Simulation summary

When cubic BaZrO$_3$ in Pm$\bar{3}$m, #221 is calculated with PBE, the electron effective mass is 0.50 mₑ.

When trigonal Zn4TeSSe2 in P3m1 (1 + 1 superlattice) is calculated with rev-vdW-DF2, the electron effective mass is 0.09 mₑ.

When LiNbO3-type LiTaO$_3$ is calculated with PBEsol (remark: doubtful), the electron effective mass is 0.94 mₑ.

We ran PBEsol on KTlPb$_2$I$_6$ in Amm2, #38 ((1+1) SL) and found that its electron effective mass is 0.37 mₑ.

We ran r2SCAN+D3(BJ) on Be$_4$IBr$_6$Cl in Pm, #6 ((1+1) SL) and found that its electron effective mass is 0.55 mₑ.

We ran GLLB-SC on Mg$_3$Zn$_3$SSe$_5$ in Cm, #8 ((1+1) SL) and found that its electron effective mass is 0.18 mₑ.

We ran LDA on ordered AlAs$_{0.5}$Sb$_{0.5}$ in R3m, #160 and found that its electron effective mass is 0.10 mₑ.

We ran PBE on LaTaO$_4$ in C2/c, #15 (remark: doubtful) and found that its electron effective mass is 1.32 mₑ.

When Cd$_4$S$_2$TeSe in Pm, #6 ((1+1) SL) is calculated with PBEsol (remark: doubtful: the gap is so narrow that the bands may be inverted), the electron effective mass is 0.06 mₑ.

We ran GFN1-xTB (tight binding) on ordered W$_{0.5}$Mo$_{0.5}$Se$_2$ in P$\bar{6}$m2, #187 (remark: doubtful) and found that its electron effective mass is 1.06 mₑ.

When NbO$_2$F in P4/mmm, #123 is calculated with PBEsol (remark: doubtful), the electron effective mass is 0.51 mₑ.

When Y2TaNbO8 in P2 (1 + 1 superlattice) is calculated with RPBE (remark: doubtful), the electron effective mass is 2.62 mₑ.

When cubic HfO$_2$ in Fm$\bar{3}$m, #225 is calculated with mBJ (remark: doubtful), the electron effective mass is 1.02 mₑ.

When ScGaAlBP$_4$ in P1, #1 ((2+2) SL) is calculated with PBE, the electron effective mass is 0.44 mₑ.

We ran AM05 on NaLiAs2Se4 in Cm (1 + 1 superlattice) and found that its electron effective mass is 0.12 mₑ.

We ran LDA on AgYF$_4$ in R$\bar{3}$m, #166 and found that its electron effective mass is 0.55 mₑ.

When SnC in P6$_3$mc, #186 is calculated with GLLB-SC, the electron effective mass is 0.07 mₑ.

When In3GaTeSeS2 in P3m1 (1 + 1 superlattice) is calculated with PBE+D3(BJ), the electron effective mass is 0.11 mₑ.

We ran PBE on SbAsFeGaO$_6$ in R3, #146 ((1+1) SL) (remark: not the ground state; doubtful) and found that its electron effective mass is 1.60 mₑ.

When layered hexagonal AlN is calculated with GLLB-SC, the electron effective mass is 0.33 mₑ.

We ran PBEsol on ordered Al$_{0.5}$Ga$_{0.5}$N in P$\bar{4}$m2, #115 ((2+2) SL) and found that its electron effective mass is 0.23 mₑ.

When Cd3ZnS2Se2 in Pm is calculated with PBE, the electron effective mass is 0.09 mₑ.

We ran SCAN on NbN in I4$_1$md, #109 and found that its electron effective mass is 0.50 mₑ.

We ran PBE on KNaH$_2$O$_2$ in Pm, #6 and found that its electron effective mass is 0.51 mₑ.

When SrTiO3 (Pm-3m) is measured, the electron mass is 1.5 mₑ (a cyclotron mass, at a low temperature, by quantum oscillations, on electron-doped single crystals). We ran PBE on SrTiO$_3$ in P4mm, #99 and found that its electron effective mass is 0.61 mₑ.

When Cd$_2$MgZnO$_4$ in P$\bar{4}$m2, #115 ((1+1) SL) is calculated with PBEsol, the electron effective mass is 0.11 mₑ.

We ran PBEsol on Sr$_2$ZrTiO$_6$ in P4/mmm, #123 ((1+1) SL) (remark: doubtful) and found that its electron effective mass is 0.66 mₑ.

We ran PBE+D3 on Al$_3$AsSb$_2$ in P3m1, #156 and found that its electron effective mass is 0.10 mₑ.

We ran PBE+D3(BJ) on sinoite (Si$_2$N$_2$O) and found that its electron effective mass is 0.46 mₑ.

When ferroelectric LiNbO$_3$ is calculated with PBEsol (remark: doubtful), the electron effective mass is 1.42 mₑ.

When ordered BaTe$_{0.5}$Se$_{0.5}$ in P4/nmm, #129 ((2+2) SL) is calculated with PBEsol (remark: doubtful), the electron effective mass is 0.35 mₑ.

When PbCdSeS in R3m is calculated with r²SCAN, the electron effective mass is 0.22 mₑ.